DFT results

At the PBE0 level, ordered GaTe0.5Se0.5 (space group R3m) shows a calculated band gap of 1.43 eV. Experimentally, GaTe0.5Se0.5 (alloy, monoclinic, C2/m) has a band gap of 1.8 eV (nanostructure, photoluminescence).
At the revPBE level, Pb2ZrGeN4 (space group Cm) (at 5 GPa) shows a calculated band gap of 1.66 eV.
According to DFT-PBE, La2ScAlO6 (space group P4/mmm) (same cell size and shape as Y2ScAlO6) has a calculated band gap of 2.93 eV.
According to HSE06@PBE, wurtzite GaN (space group P63mc) (+1.5% biaxial strain in the (11-20) plane) has a calculated band gap of 2.66 eV. In the lab, unstrained GaN (wurtzite, P63mc) shows a band gap of 3.44 eV (300 K).